Simulation summary

HfZr₂N₂Te in #194 by r2SCAN meta-GGA → ΔH_f -1.42 eV/atom
TiWO₅ in #85 by r2SCAN+U → ΔH_f -2.58 eV/atom
HfW₈ in #139 by r2SCAN meta-GGA → ΔH_f -0.01 eV/atom
TiSi2O6 in P43212 by HSE06 hybrid DFT → ΔH_f -2.99 eV/atom
Li₅ScS₄ in #59 by r2SCAN meta-GGA → ΔH_f -1.63 eV/atom
TaRePtZn in #216 by r2SCAN meta-GGA → ΔH_f -0.29 eV/atom
Bi3Se4 in R-3m by rev-vdW-DF2 → ΔH_f -0.31 eV/atom [observed: formation enthalpy = -204.5 kJ/mol (powder, 298 K, EMF of concentration cells)]
Ag₄MgCd₈In₃Se₁₅I in #6 by r2SCAN meta-GGA → ΔH_f -0.67 eV/atom
CsAlO₂ in #227 by r2SCAN meta-GGA → ΔH_f -2.79 eV/atom
ScFePt2 in I4/mmm by r2SCAN meta-GGA → ΔH_f -0.81 eV/atom
Cs2HfO3 in P63/mcm by HSE06 hybrid DFT → ΔH_f -2.29 eV/atom
LaMgGe in #129 by r2SCAN meta-GGA → ΔH_f -0.71 eV/atom
TlV₄Se₆S₂ in #8 by r2SCAN meta-GGA → ΔH_f -0.89 eV/atom
Hf₂Hg in #139 by r2SCAN meta-GGA → ΔH_f -0.17 eV/atom
CoNiGa2 in Fm-3m by r2SCAN meta-GGA → ΔH_f -0.28 eV/atom
TcFe₂Pd₅ in #139 by r2SCAN meta-GGA → ΔH_f 0.01 eV/atom
LiEuN in #131 by r2SCAN meta-GGA → ΔH_f -0.77 eV/atom
KCuThSeS2 in Cmcm by HSE06 hybrid DFT → ΔH_f -1.61 eV/atom
SrCuAuO₄ in #15 by HSE06 hybrid DFT → ΔH_f -1.11 eV/atom
La₂BeO₄ in #62 by HSE06 hybrid DFT → ΔH_f -3.32 eV/atom
Ca₃Hf₅O₃N₅ in #123 by r2SCAN meta-GGA → ΔH_f -2.33 eV/atom
CrTi₄TaO₁₂ in #65 by HSE06 hybrid DFT → ΔH_f -3.02 eV/atom
AlBPN in #156 by HSE06 hybrid DFT → ΔH_f -0.83 eV/atom
SrSc3HfInCON in Cmcm by r2SCAN meta-GGA → ΔH_f -1.54 eV/atom